We ran PBE+D3(BJ) on neutral antisite Sb on the In sublattice in Ga₂InAs₂Sb (space group P3m1, trigonal) (24-atom simulation cell) and found that its N(E) within ~0.4 eV of E_F is 0.163 states/eV per atom.
When a neutral Se vacancy (next to 3 Sn) in SnGeSe4 (space group P-3m1) (24-atom cell) is calculated with PBE+D3(BJ), the N(E) within ~0.4 eV of E_F is 0.273 states/eV per atom.
When Co3RhAl4 (space group Im-3m) is calculated with rSCAN, the N(E) within ~0.4 eV of E_F is 0.372 states/eV per atom.
When neutral antisite Ti on the Nb sublattice in MoNbTiSi₆ (space group P2, monoclinic) (36-atom simulation cell) is calculated with DFT (PBE), the N(E) within ~0.4 eV of E_F is 0.320 states/eV per atom.
When B substituting for C in Ge3C (space group P-4m2) (1 in 8) is calculated with GFN1-xTB (tight binding), the N(E) within ~0.4 eV of E_F is 0.103 states/eV per atom.
When a substitutional Sb impurity at the Ge site in A15 Nb₃Ge (1-in-8 replacement) is calculated with PW91 (remark: doubtful), the N(E) within ~0.4 eV of E_F is 0.974 states/eV per atom.
We ran DFT (PBEsol) on a substitutional Ag impurity at the Au site (next to 6 Ga and 3 Mg) in GaAuMg (space group P31m, trigonal) (1-in-9 replacement) and found that its N(E) within ~0.4 eV of E_F is 0.287 states/eV per atom.
When B substituting for P in a sheet of Ti2Te2P (25% B) is calculated with DFT (PBEsol), the N(E) within ~0.4 eV of E_F is 0.579 states/eV per atom.
When neutral antisite Pt on the Se sublattice (site 2 of 4) in Pt₅S₂Se₈ (space group P3̄m1, trigonal) (45-atom simulation cell) is calculated with optB88-vdW, the N(E) within ~0.4 eV of E_F is 0.211 states/eV per atom.
When CsScBr2Cl (space group P4/mmm) is calculated with SCAN, the N(E) within ~0.4 eV of E_F is 0.567 states/eV per atom.
We ran DFT (PBE) on a substitutional Au impurity at the Sn site in a sheet of TiMgSnTe₄ (1-in-4 replacement) and found that its N(E) within ~0.4 eV of E_F is 0.552 states/eV per atom, its spin polarization P close to the Fermi level is 17.25 %, its net magnetic moment of the simulation cell (spin only) is 0.968 Bohr magnetons and its maximum local spin moment is 0.292 Bohr magnetons.
We ran rSCAN on a substitutional Ta impurity at the Sr site in Ga₂SrH₂ (space group P3̄m1, trigonal) (1-in-8 replacement) and found that its N(E) within ~0.4 eV of E_F is 0.150 states/eV per atom.
We ran DFT (PBE) on a substitutional O impurity at the P site (next to 1 Si and 3 Zn) in ZnSiP₂ (space group R3m, rhombohedral) (1-in-14 replacement) and found that its N(E) within ~0.4 eV of E_F is 0.137 states/eV per atom.
We ran rev-vdW-DF2 on GaMoAs (space group Fmm2, orthorhombic) (+0.8% biaxial strain in the (110) plane) and found that its N(E) within ~0.4 eV of E_F is 0.279 states/eV per atom.
We ran DFT (PBE) on neutral antisite Nb on the W sublattice in CrWNb₂N₂ (space group P4mm, tetragonal) (24-atom simulation cell) and found that its N(E) within ~0.4 eV of E_F is 0.361 states/eV per atom.
We ran optB88-vdW on a substitutional Ga impurity at the In site (7-fold site) in In₇Pt₃ (space group Im3̄m, cubic) (7.14% Ga-doped) (remark: doubtful) and found that its N(E) within ~0.4 eV of E_F is 0.294 states/eV per atom.
We ran DFT (PBE) on Hf2TiCN2 (space group P-3m1) and found that its N(E) within ~0.4 eV of E_F is 0.338 states/eV per atom.
We ran rSCAN on a neutral vacant Ta site in WTaCN (space group Pmm2, orthorhombic) (32-atom simulation cell) and found that its N(E) within ~0.4 eV of E_F is 0.187 states/eV per atom.
We ran r2SCAN+rVV10 on a substitutional Nb impurity at the Ti site in TiPbSe₃ (space group R3m, rhombohedral) (25% Nb-doped) and found that its N(E) within ~0.4 eV of E_F is 0.441 states/eV per atom.
We ran DFT (PBEsol) on body-centered cubic Ni and found that its N(E) within ~0.4 eV of E_F is 1.985 states/eV per atom, its spin polarization P close to the Fermi level is -49.08 %, its c11 is 169.3 GPa, its c12 is 245.1 GPa, its c44 is 173.4 GPa and its maximum local spin moment is 0.526 Bohr magnetons. In experiments on Ni (Fm-3m), the ordered moment is 0.62 μB (for Ni, neutron scattering).
We ran RPBE on a neutral As vacancy in Li2Mg3As2S (space group P4/mmm) (32-atom cell) and found that its N(E) within ~0.4 eV of E_F is 0.158 states/eV per atom.
We ran DFT (PBE) on a neutral H interstitial defect in GaInPSb (space group R3m, rhombohedral) (28-atom simulation cell) and found that its N(E) within ~0.4 eV of E_F is 0.198 states/eV per atom.
We ran DFT (PBE) on Ba3CdFe2O6 (space group C2/m) (remark: doubtful) and found that its N(E) within ~0.4 eV of E_F is 0.323 states/eV per atom and its spin polarization P close to the Fermi level is -47.15 %.
We ran r2SCAN+rVV10 on a neutral vacant Hf site in ZrHfN₂ (space group P4/mmm, tetragonal) (+1% biaxial strain in the (001) plane, 32-atom supercell) and found that its N(E) within ~0.4 eV of E_F is 0.289 states/eV per atom.